tantalum phosphide (P-6m2, No. 187); DFT (PBEsol); ρ: 11.36 g cm⁻³; average nearest-neighbor distance ⟨dNN⟩: 2.519 Å; unit-cell edge length a: 3.283 Å; cell parameter along the c axis: 3.319 Å; ⟨dNN⟩ (P site, 6-fold coordination): 2.519 Å [experiment: TaP (NbAs type, I41md): density 10.9 g/cm³]
cubic perovskite AlBiO3; HSE06 hybrid DFT; calculated smallest direct gap: 2.933 eV
AgCuAl2S4 (I-4, No. 82), on the lattice of AgCuGa2S4; DFT (PBE); average nearest-neighbor distance ⟨dNN⟩: 2.335 Å; ⟨dNN⟩ (Al site, 4-fold coordination): 2.296 Å
Pd (Fd-3m); PET-OMat-S (machine-learned potential); longitudinal wave velocity of the polycrystalline aggregate: 4.570 km s⁻¹; polycrystalline shear wave velocity: 2.302 km s⁻¹; Debye temperature from elastic wave velocities: 303.9 K [experiment: Pd (Fm-3m): longitudinal speed of sound 4.68 km/s, transverse speed of sound 1.958 km/s (298 K, quasi-isotropic); Pd (phase not stated): Debye temperature 275 K (calorimetric, from heat capacity near T = half theta)]
Ag2Ga2SSe3 (P3m1, No. 156); PET-OMat-S (machine-learned potential) (remark: doubtful: it includes the strain energy of another functional's geometry); enthalpy of formation: -0.07 eV atom⁻¹
Cs2RbBiF6 (Fm-3m), -0.8% biaxial strain in the (001) plane; r2SCAN meta-GGA; E_strain: 1.181 meV/atom; avg. in-plane stress (+ = tension): -0.658 GPa
ZrTiGe2 (Pmmn, No. 59); DFT (PBEsol); enthalpy of formation: -0.61 eV atom⁻¹
TaBiAs2O10 (Pm, No. 6); r2SCAN meta-GGA; calculated VBM–CBM gap: 0.00 eV
KMgHBr2 (Pmmm, No. 47), on the lattice of RbMgHBr2; DFT (PBEsol); lowest optical phonon frequency at Γ (imaginary shown as negative): 64.95 cm^-1; ⟨ε∞⟩: 3.333; directionally averaged long-wavelength refractive index: 1.826
alpha-Zr (P63/mmc), +2% uniaxial strain along [11-20]; DFT (PBEsol); atomic volume: 22.6 A^3/atom [experiment: unstrained Zr (P63/mmc): volume 23.28 Å³/atom (diffraction)]
Sc3Al2N5 (C2/m, No. 12); MACE-MPA-0 (machine-learned potential); lowest optical phonon frequency at Γ (imaginary shown as negative): 129.2 cm^-1
defect chalcopyrite CdAl2S4 (I-4); r2SCAN meta-GGA (remark: doubtful); hole effective mass (harmonic mean over directions): 1.881 m_0
sulphotsumoite (Bi3Te2S), -2.4% biaxial strain in the (0001) plane; HSE06 hybrid DFT (remark: doubtful: the gap is so narrow that the bands may be crossed or inverted); calculated smallest direct gap: 0.272 eV
Hg2Zn2S3Se (P3m1, No. 156); AM05; enthalpy of formation: -0.39 eV atom⁻¹
NiClI (R3m, No. 160); DFT-LDA; calculated VBM–CBM gap: 0.00 eV
Pb2AsTaO6 (Fm-3m); optB88-vdW; calculated VBM–CBM gap: 0.98 eV
Pb2ZrNbO6 (P4mm, No. 99); DFT (PBE); ρ: 7.966 g cm⁻³; average nearest-neighbor distance ⟨dNN⟩: 2.091 Å; unit-cell edge length a: 5.823 Å; cell parameter along the c axis: 4.270 Å; minimum pair distance r_min around Pb sites: 2.558 Å
anatase TiO2 (I41/amd); DFT (PBE); calculated VBM–CBM gap: 2.15 eV [experiment: band gap 3.2 eV (anatase, bulk)]
Sr2SnTiO6 (P4/mmm, No. 123); MACE-MPA-0 (machine-learned potential); enthalpy of formation: -2.81 eV atom⁻¹
RuCoNi (I4mm, No. 107); DFT (PBE) (remark: doubtful); net magnetic moment μ: 0.40 Bohr magnetons per atom
Li4NbAu3O8 (C2/m, No. 12); SevenNet-l3i5 (machine-learned potential); atomic volume: 12.2 A^3/atom
LaBiAl2O6 (P-3m1, No. 164); DFT (PBE); electron effective mass m*: 0.47 m_0
GeSi4 (Cm); PET-OMat-S (machine-learned potential); atomic volume: 21.0 A^3/atom
Hf3ZrO8 (P-42m), -1% biaxial strain in the (001) plane; DFT (PBE); E_strain: 4.002 meV/atom; avg. in-plane stress (+ = tension): -5.779 GPa
SnPbSTe (R3m, No. 160), at 4.5 GPa; rev-vdW-DF2 (remark: doubtful); shortest center-to-vertex distance in the Pb coordination polyhedron: 2.928 Å
LaPd3 (Pm-3m, No. 221), on the lattice of ScPd3; DFT (PBE) (remark: without LO-TO splitting); maximum zone-center phonon frequency (no LO-TO splitting): 214 cm^-1
In4SeS3 (Pm, No. 6); DFT (PBEsol); atomic volume: 23.7 A^3/atom
FePdNi2 (P4/mmm); DFT-LDA (remark: doubtful); mean magnitude of the group velocity on the Fermi surface: 2.741 10⁵ m/s
NbSnO4 (P2/c); DFT (PBEsol); ⟨dNN⟩ (Sn site, 7-fold coordination): 2.328 Å
Ge3Hf3N8 (Pm); mBJ; calculated VBM–CBM gap: 2.77 eV
Sn4GeSTe4 (R3m, No. 160); DFT (PBE); atomic volume: 30.6 A^3/atom
NbTaCSi (R3m, No. 160); SevenNet-0 (machine-learned potential); enthalpy of formation: -0.59 eV atom⁻¹